{"compound": "Mn3SnO", "space_group": "R-3m", "method": "DFT (PBE)", "volume [Å³ per atom]": 13.6}
{"compound": "cubic ZnTiPt2", "space_group": "Fm-3m", "method": "r²SCAN+SOC", "volume [Å³ per atom]": 14.9}
{"compound": "tetragonal NbRuCoAl", "space_group": "P4mm", "system": "ε_biax = -2.4% in the (001) plane", "method": "DFT (PBE)", "volume [Å³ per atom]": 13.8}
{"compound": "hexagonal TaNbN2", "space_group": "P-6", "method": "DFT (PBE)", "volume [Å³ per atom]": 11.5}
{"compound": "NiWO4", "space_group": "P2/c", "system": "+1.5% biaxial strain in the (001) plane", "method": "DFT (r2SCAN)", "volume [Å³ per atom]": 10.9, "observed": "unstrained NiWO4 (P2/c): volume = 10.65 Å³/atom (diffraction)"}
{"compound": "rhombohedral Hg2AsI", "space_group": "R3m", "system": "ε_biax = -1.6% in the (0001) plane", "method": "PET-MAD-S 1.6 (machine-learned potential)", "volume [Å³ per atom]": 33.5}
{"compound": "Ni3Cd3Te4", "space_group": "Pm", "method": "PET-OMat-S (machine-learned potential)", "volume [Å³ per atom]": 23.9}
{"compound": "rhombohedral Mg3ZnO4", "space_group": "R-3m", "system": "uniaxially strained by +0.5% along [11-20]", "method": "rigid-ion Morse (force field)", "volume [Å³ per atom]": 9.4}